rhombohedral ordered Zr₀.₅Ti₀.₅PdSi (#160), +0.8% biaxial strain in the (11-20) plane by r2SCAN+rVV10 -> directionally averaged hole effective mass (harmonic mean) 0.697 m_0, ΔE vs. the undeformed cell 1.810 meV atom⁻¹, average in-plane stress (σxx + σyy)/2 (tensile > 0) 2.098 GPa
orthorhombic KRhGeS₄ (#74) by DFT-r2SCAN (remark: doubtful) -> directionally averaged hole effective mass (harmonic mean) 1.582 m_0
rhombohedral B₆Bi (#166) by HSE06@PBE -> theoretical band gap 1.48 eV
monoclinic Sn₂ReS₃Se₃ (#8) by r2SCAN+rVV10 -> mean density of states in a window of roughly ±0.2 eV centred on EF 0.165 states/eV per atom
Mn2Cl2BrI (R3m), +1% uniaxial strain along [0001] by SCAN+rVV10 -> largest single-site spin moment (m_max) 4.534 μ_B
orthorhombic Ru₅RhCo₁₀ (#21) by DFT-r2SCAN -> mean density of states in a window of roughly ±0.4 eV centred on EF 1.036 states/eV per atom, spin polarization near the Fermi level -20.15 %, largest single-site spin moment (m_max) 1.905 μ_B
rhombohedral Hg₃Zn₄Te₇ (#160), R3m order with 29% unlike pairs by DFT-r2SCAN -> formation enthalpy -0.38 eV atom⁻¹
rhombohedral Mg₄Au₃Ga (#166) by PET-OMAD-S (machine-learned potential) -> bulk elastic modulus 76 GPa
TiO (P-62m) by AM05 (remark: doubtful: the average over energy may be far from the value at the Fermi level itself, and can even change the other way) -> mean density of states in a window of roughly ±0.2 eV centred on EF 0.169 states/eV per atom
Ca2Zn5Al2 (P4/mmm) by optPBE-vdW (remark: without LO-TO splitting) -> highest Γ-point phonon frequency 316 cm^-1
tetragonal Cu₂MnGeSe₄ (#121) by DFT-r2SCAN -> total magnetic moment per atom 0.62 μB/atom
PuCo2 (Fd-3m) by DFT-PBEsol (remark: doubtful) -> total magnetic moment per atom 1.10 μB/atom
trigonal ordered Hf₀.₅Zr₀.₅RuN₂ (#156) by r2SCAN+D3(BJ) -> mean density of states in a window of roughly ±0.2 eV centred on EF 0.352 states/eV per atom
R-Nb₂O₅, -1.2% uniaxial strain along [001] by vdW-DF3-opt1 -> volume per atom 13.9 A^3/atom [experimental value: unstrained Nb2O5 (C2/m): volume 14.64 Å³/atom (diffraction)]
UIr3B2 (P6/mmm), +1% uniaxial strain along [0001] by OFR2 -> mean density of states in a window of roughly ±0.2 eV centred on EF 0.719 states/eV per atom, spin polarization near the Fermi level 64.77 %, largest single-site spin moment (m_max) 1.997 μ_B
orthorhombic C₂H₆Cl₅TaTe (#36) by DFT (LDA) -> directionally averaged hole effective mass (harmonic mean) 1.704 m_0
orthorhombic CGe₂Si₅ (#25) by DFT (LDA) -> volume per atom 17.5 A^3/atom
TiSi2O6 (C2) by DFT-HSE06 -> theoretical band gap 6.12 eV
monoclinic C₁₂H₈N₄O₂ (#12) by r2SCAN+D3(BJ) -> theoretical lowest direct bandgap 1.540 eV
Ca3HgO (Pm-3m) by PET-OMat-S (machine-learned potential) -> volume per atom 23.0 A^3/atom
rhombohedral Al₆PAs₅ (#146) by SCAN (remark: doubtful: it includes the strain energy of another functional's geometry) -> formation enthalpy -0.62 eV atom⁻¹
rhombohedral NiCo₂HfO₆ (#146) by AM05 -> largest single-site spin moment (m_max) 1.368 μ_B
rhombohedral Sn₃Cd₂S₅ (#160) by vdW-DF-C09 -> theoretical lowest direct bandgap 0.848 eV
tetragonal TaCu₈ (#139) by SevenNet-0 (machine-learned potential) -> isotropic shear modulus μ (Hill approximation) 33.48 GPa, polycrystalline Young's modulus (Hill) 92.60 GPa, C11 171.7 GPa, C12 101.0 GPa, C13 119.7 GPa, C33 165.2 GPa